{"compound": "rhombohedral ZnSc₂HfO₆", "space_group": "R-3", "method": "r2SCAN", "remark": "doubtful", "electron effective mass m* [m_0]": 2.44}
{"compound": "ScIn4N5", "space_group": "I-4m2", "method": "revPBE0", "atomic volume [Å³ per atom]": 15}
{"compound": "GaAl2As2Sb", "space_group": "I-4m2", "system": "+0.75% uniaxial strain along [100]", "method": "GW (G0W0 from PBEsol)", "calculated minimum vertical band gap [eV]": 1.693}
{"compound": "hexagonal Mn₂Ge", "space_group": "P6₃/mmc", "system": "(0001) plane strained biaxially by +0.5%", "method": "r2SCAN", "atomic volume [Å³ per atom]": 14}
{"compound": "hexagonal AuSn", "space_group": "P-6m2", "system": "in the unit cell of AuAl", "experiment": "unstrained AuSn (B8_1, P63/mmc): band gap = 0 eV (a metal, no gap)", "method": "HSE06", "calculated energy band gap [eV]": 0.0}
{"compound": "Ga3AlN3P", "space_group": "P3m1", "method": "optB86b-vdW", "electronic density of states near the Fermi level (within about 0.2 eV) [states/eV per atom]": 0.060}
{"compound": "tetragonal TiZn₂Si", "space_group": "P4/mmm", "system": "(001) plane strained biaxially by -1%", "method": "r2SCAN", "wavenumber of the lowest-lying optical phonon at the Brillouin zone centre (negative if imaginary) [1/cm]": 156.9}
{"compound": "cubic BeZn₃Se₄", "space_group": "P-43m", "method": "PBEsol", "frequency of the highest optical mode at Γ in the computed cell [1/cm]": 459.9, "mixing enthalpy with respect to F-43m ZnSe and F-43m BeSe [meV per atom]": 15.54}
{"compound": "orthorhombic SrLa₂Al₂", "space_group": "Cmmm", "method": "vdW-DF-C09", "atomic volume [Å³ per atom]": 32}
{"compound": "orthorhombic BaPb₃S₄", "space_group": "Cmmm", "system": "under uniaxial strain of +0.8% in the [010] direction", "method": "r2SCAN", "remark": "doubtful", "average high-frequency dielectric constant": 9.813, "isotropically averaged refractive index n(λ → ∞)": 3.133}
{"compound": "Na2In2S3Se", "space_group": "C2", "experiment": "NaInS1.5Se0.5 (alloy, R-3m): band gap = 2.89 eV (optical reflectance)", "method": "rev-vdW-DF2", "calculated minimum vertical band gap [eV]": 1.782}
{"compound": "ScGaCO", "space_group": "R-3m", "method": "LDA", "electron effective mass m* [m_0]": 0.72}
{"compound": "tetragonal ordered CuGa₀.₅Al₀.₅Se₂", "space_group": "I-4", "system": "shear strain of +3.6% between the [110] and [001] directions", "method": "HSE06", "mean nearest-neighbour distance [Å]": 2.413, "shortest Se–neighbor distance in the first coordination shell [Å]": 2.393, "longest Se–X distance (X = first-shell neighbor) [Å]": 2.448}
{"compound": "LaSc3", "space_group": "P-6m2", "method": "HSE06", "E_form [eV/atom]": 0.1}
{"compound": "monoclinic InGeBi", "space_group": "Cm", "method": "HSE06", "electronic density of states near the Fermi level (within about 0.2 eV) [states/eV per atom]": 0.392, "Fermi velocity averaged over the Fermi surface [10⁵ m/s]": 11.82}
{"compound": "monoclinic Sc₂Hf₂O₇", "space_group": "C2/m", "method": "HSE06", "calculated energy band gap [eV]": 6.1}
{"compound": "monoclinic HfO₂", "system": "at p = 4 GPa", "experiment": "HfO2 (monoclinic, P21/c) at ambient pressure: thermal conductivity = 1.14 W/(m K)", "method": "r2SCAN", "wavenumber of the lowest-lying optical phonon at the Brillouin zone centre (negative if imaginary) [1/cm]": 132.5, "mean κ_lat (T = 300 K) [W/m·K]": 14.78, "average lattice thermal conductivity of the isotopically pure crystal at room temperature [W/m·K]": 14.84}
{"compound": "tetragonal BeTe", "space_group": "P4₂/mnm", "system": "under uniaxial strain of +1% in the [110] direction", "method": "r2SCAN+D4", "elastic strain energy [meV per atom]": 0.426, "uniaxial stress σ (positive in tension) [GPa]": 0.588}
{"compound": "tetragonal ordered MgSe₀.₅Te₀.₅", "space_group": "P4/mmm", "system": "shear strain of +1.12% between the [100] and [001] directions", "method": "r2SCAN", "wavenumber of the lowest-lying optical phonon at the Brillouin zone centre (negative if imaginary) [1/cm]": 34.43}
{"compound": "tetragonal Sr₂K₂NiO₂S₂", "space_group": "I4/mmm", "system": "in the unit cell of Sr₂K₂NiO₂Se₂", "method": "HSE06", "remark": "doubtful", "calculated energy band gap [eV]": 1.6}
{"compound": "Fe5Li", "space_group": "P4/mmm", "method": "PBEsol+DMFT", "maximum long-time d-shell magnetic moment in the paramagnetic phase [μ_B]": 2.043, "largest instantaneous d-shell magnetic moment [μ_B]": 2.492}
{"compound": "orthorhombic Al₂BN₂P", "space_group": "Imm2", "method": "HSE12s", "calculated minimum vertical band gap [eV]": 2.308}
{"compound": "orthorhombic MgY₂Rh₂", "space_group": "Immm", "method": "PBEsol+DMFT", "maximum long-time d-shell magnetic moment in the paramagnetic phase [μ_B]": 0.037, "largest instantaneous d-shell magnetic moment [μ_B]": 1.125, "ratio of the quasiparticle effective mass to the band mass": 1.033}
{"compound": "tetragonal Hf₄W", "space_group": "I4/m", "method": "LDA", "electronic density of states near the Fermi level (within about 0.2 eV) [states/eV per atom]": 1.207}